LuAgO2 in P63/mmc was studied in r2SCAN+D3(BJ) (remark: without LO-TO splitting), where its highest optical phonon frequency at Γ equals 670 cm^-1.
Cd3MgSe6Zn2 in P3m1, #156 was studied in PET-MAD-S 1.6 (machine-learned potential) (remark: without LO-TO splitting), where its highest optical phonon frequency at Γ equals 317 cm^-1.
Within DFT-PBEsol, Br2KRb in R-3m, #166 (remark: without LO-TO splitting) is found to have a highest optical phonon frequency at Γ of 124 cm^-1.
AsIn4Sb3 in P3m1, #156 was studied in PET-OMat-S (machine-learned potential) (remark: without LO-TO splitting), where its highest optical phonon frequency at Γ equals 191 cm^-1.
Within DFT-HSE06, Ge2La2Se in R-3m, #166 (remark: without LO-TO splitting) is found to have a highest optical phonon frequency at Γ of 179 cm^-1.
silicon carbide in C2/m, #12 (-2.4% uniaxial strain along [100]) was studied in GFN1-xTB (tight binding) (remark: without LO-TO splitting), where its highest optical phonon frequency at Γ equals 894 cm^-1. When unstrained SiC (3C (zinc blende), F-43m) is measured, the highest zone-centre phonon is 797.5 cm⁻¹ (292 K, FTIR reflectance).
In2NP in P3m1, #156 (+1.5% biaxial strain in the (0001) plane, other dimensions held) was studied in SevenNet-0+D3(BJ) (machine-learned potential) (remark: without LO-TO splitting), where its highest optical phonon frequency at Γ equals 466 cm^-1.
perovskite AlCTi3 (+2.4% biaxial strain in the (001) plane, other dimensions held) was studied in DFT-r2SCAN (remark: without LO-TO splitting), where its highest optical phonon frequency at Γ equals 684 cm^-1.
Within rVV10, BiGeSeTe2 in C2, #5 (-0.5% biaxial strain in the (001) plane) (remark: without LO-TO splitting) is found to have a highest optical phonon frequency at Γ of 272 cm^-1.
Within DFT-HSE06, In2Pd in I4/mcm, #140 (remark: without LO-TO splitting) is found to have a highest optical phonon frequency at Γ of 192 cm^-1.
Within DFT-r2SCAN, silicon diselenide in P6322, #182 (remark: without LO-TO splitting) is found to have a highest optical phonon frequency at Γ of 441 cm^-1. Experimentally, SiSe2 (bulk chain structure of edge-sharing tetrahedra, Ibam) has a highest zone-centre phonon of 515 cm⁻¹ (Raman).
Cu4Sn in I4/m, #87 (+1.6% biaxial strain in the (001) plane, other dimensions held) was studied in DFT-PBEsol (remark: without LO-TO splitting), where its highest optical phonon frequency at Γ equals 189 cm^-1.
Within DFT-PBEsol, RhSnSr in P4/nmm, #129 (+3% uniaxial strain along [110], other dimensions held) (remark: without LO-TO splitting) is found to have a highest optical phonon frequency at Γ of 188 cm^-1.
Within DFT-PBEsol, Pb5SnTe6 in C2/m, #12 (remark: without LO-TO splitting) is found to have a highest optical phonon frequency at Γ of 107 cm^-1.
Within DFT-PBEsol, VZn7 in Fm-3m, #225 (remark: without LO-TO splitting) is found to have a highest optical phonon frequency at Γ of 254 cm^-1.
Within optB88-vdW, Hf2Se6Sn in P-3m1, #164 (remark: without LO-TO splitting) is found to have a highest optical phonon frequency at Γ of 251 cm^-1.
Within CHGNet 0.3.0 (machine-learned potential), tin(IV) sulfide in Fd-3m, #227 (-3.6% uniaxial strain along [001], other dimensions held) (remark: without LO-TO splitting) is found to have a highest optical phonon frequency at Γ of 288 cm^-1. In experiments on unstrained SnS2 (P-3m1), the highest zone-centre phonon is 339 cm⁻¹ (single crystal, room-temperature far-infrared reflectivity).
Within DFT-r2SCAN, Mg2S3TeZn2 in Cmmm, #65 (on the lattice of Mg2Cd2S3Te) (remark: without LO-TO splitting) is found to have a highest optical phonon frequency at Γ of 260 cm^-1.
AlNbO6Sn2 in Pmm2, #25 was studied in DFT-PBEsol (remark: doubtful: it relaxed to a cell whose proportions differ from the given one's by over 8%; without LO-TO splitting), where its highest optical phonon frequency at Γ equals 728 cm^-1.
AlGaInN3 in Cmc21, #36 was studied in DFT-r2SCAN (remark: without LO-TO splitting), where its highest optical phonon frequency at Γ equals 740 cm^-1.
PSnSr4 in P4/mmm, #123 was studied in PET-MAD-S 1.6 (machine-learned potential) (remark: without LO-TO splitting), where its highest optical phonon frequency at Γ equals 166 cm^-1.
Within DFT-PBEsol, germanium(IV) sulfide in I-42d, #122 (-1.2% biaxial strain in the (110) plane) (remark: without LO-TO splitting) is found to have a highest optical phonon frequency at Γ of 400 cm^-1.
Within DFT-PBEsol, AlCuNi2 in I4/mmm, #139 (+1% biaxial strain in the (001) plane, other dimensions held) (remark: without LO-TO splitting) is found to have a highest optical phonon frequency at Γ of 323 cm^-1.
HfZrS4 in P2/m (-3% uniaxial strain along [010], other dimensions held) was studied in rVV10 (remark: without LO-TO splitting), where its highest optical phonon frequency at Γ equals 337 cm^-1.